## OsPa$_2$As [R-3m, no. 166]
DFT (r2SCAN) results
mass per unit volume: 12.78 g/cm^3
cohesive energy E$_c$: 6.69 eV/atom
D(E$_F$): 1.277 per eV per atom

## Co$_2$Na$_3$O$_5$ [C2, no. 5]
r2SCAN+U results
formation enthalpy: -1.4 eV/atom

## ThMnI$_6$ [P-31c, no. 163]
r2SCAN+U results
remark: the magnetic order is undecided
magnetization M: 0.0 Bohr magnetons per atom

## PtI$_3$Cl [P-1, no. 2]
r2SCAN+rVV10 results
formation enthalpy: -0.3 eV/atom

## Ta$_2$Pb$_5$O$_8$I$_4$ [P1, no. 1]
DFT (r2SCAN) results
calculated minimum vertical gap between the valence and conduction bands: 2.32 eV

## NiBe [Pm-3m]
DFT (PBE) results
mass per unit volume: 6.31 g/cm^3
signed distance to the hull of all other phases (positive above): -148 meV per atom
cohesive energy E$_c$: 4.71 eV/atom
D(E$_F$): 0.54 per eV per atom
lab value: density = 6.252 g/cm³ (X-ray density)

## Fe$_5$Ta$_4$Si$_3$ [Amm2, no. 38], spin polarization neglected
DFT (PBE) results
mass per unit volume: 11.57 g/cm^3
cohesive energy E$_c$: 6.36 eV/atom
D(E$_F$): 1.69 per eV per atom

## C$_6$P$_2$O$_5$ [C2, no. 5]
r2SCAN+rVV10 results
average volume per atom: 12 Å³/atom

## SnBa$_2$OS$_3$ [P2$_1$/m, no. 11]
r2SCAN+rVV10 results
mass per unit volume: 4.28 g/cm^3
signed distance to the hull of all other phases (positive above): 144 meV per atom
cohesive energy E$_c$: 4.69 eV/atom

## BaUO3 [Imma]
DFT (r2SCAN) results
magnetization M: 0.4 Bohr magnetons per atom

## MoTlCs$_2$F$_6$ [Fm-3m, no. 225]
DFT (r2SCAN) results
magnetization M: 0.3 Bohr magnetons per atom

## TlAsO$_3$ [Pbcm, no. 57]
DFT (PBE) results
mass per unit volume: 5.86 g/cm^3
signed distance to the hull of all other phases (positive above): 36 meV per atom
cohesive energy E$_c$: 3.95 eV/atom

## Zr3Bi [P63/mmc]
DFT (r2SCAN) results
mass per unit volume: 8.72 g/cm^3
cohesive energy E$_c$: 5.06 eV/atom
D(E$_F$): 1.281 per eV per atom

## SnFeS$_3$ [Cc, no. 9], element: Fe
r2SCAN+U+V results
mean U_LR (r2SCAN): 6.05 eV
r2SCAN linear-response inter-site V averaged over the ligands: 0.33 eV

## NaRuO3 [Pnna]
DFT (r2SCAN) results
maximum local magnetic moment: 0.50 μ_B
μ$_{0M}$: 0.20 T

## Gd$_3$NaN$_2$F$_4$ [C2/m, no. 12]
DFT (PBE) results
average volume per atom: 15 Å³/atom

## Sc$_5$Lu$_6$TlO$_{18}$ [Pm, no. 6]
hybrid DFT (HSE06) results
calculated E$_g$ (with SOC): 3.85 eV
mass per unit volume: 8.00 g/cm^3
signed distance to the hull of all other phases (positive above): 62 meV per atom

## Pt$_2$NiY [P6$_3$/mmc, no. 194]
DFT (r2SCAN) results
mass per unit volume: 12.32 g/cm^3
cohesive energy E$_c$: 5.80 eV/atom
D(E$_F$): 0.61 per eV per atom

## Ba$_5$P$_2$Br$_4$ [C2/m, no. 12]
DFT (r2SCAN) results
magnetization M: 0.0 Bohr magnetons per atom

## Na2CrF4 [P21/c]
r2SCAN+rVV10 results
magnetization M: 0.6 Bohr magnetons per atom

## CoCs$_2$F$_5$ [I4mm, no. 107]
DFT (r2SCAN) results
calculated minimum vertical gap between the valence and conduction bands: 1.22 eV

## zinc blende lithium bromide
DFT (PBE) results
average volume per atom: 26 Å³/atom
lab value: LiBr (Fm-3m): volume = 20.81 Å³/atom (diffraction)

## Mn$_{16}$Ba$_7$P$_{16}$ [P4/mmm, no. 123]
DFT (r2SCAN) results
magnetization M: 0.0 Bohr magnetons per atom

## L12 Co$_3$Ta
DFT (PBE) results
formation enthalpy: -0.2 eV/atom